First-principles data

According to r²SCAN+rVV10, tetragonal Al<sub>2</sub>TiS<sub>4</sub> (#122) has a volume per atom of 18 Å³/atom.
According to r²SCAN+rVV10, monoclinic TiAuZnSb (#8) has a volume per atom of 19 Å³/atom.
According to r²SCAN+rVV10, trigonal GeSi<sub>2</sub>Te<sub>5</sub> (#164) has a volume per atom of 29 Å³/atom.
At the r²SCAN level, orthorhombic Cs<sub>4</sub>CI<sub>3</sub> (#65) shows a volume per atom of 49 Å³/atom.
At the r²SCAN+rVV10 level, MnGeS3 (P-1) shows a volume per atom of 22 Å³/atom.
At the r²SCAN level, triclinic Au<sub>2</sub>RuO<sub>6</sub> (#2) shows a volume per atom of 16 Å³/atom.
At the r²SCAN+U level, Sr2ZnCoO4 (P21/m) shows a volume per atom of 14 Å³/atom.
At the r²SCAN+U level, monoclinic copper dichloride (#14) shows a volume per atom of 20 Å³/atom. As measured, CuCl2 (C2/m) has a volume of 21.92 Å³/atom (diffraction).
According to r²SCAN, Hg2ZnF6 (Cmce) has a volume per atom of 12 Å³/atom.
According to r²SCAN+rVV10, tetragonal Na<sub>3</sub>MoO<sub>5</sub> (#139) has a volume per atom of 14 Å³/atom.
According to r²SCAN+rVV10, PtTiTe2 (P3m1) has a volume per atom of 26 Å³/atom.
At the r²SCAN level, cubic Co<sub>6</sub>Pt<sub>2</sub>C (#225) shows a volume per atom of 11 Å³/atom.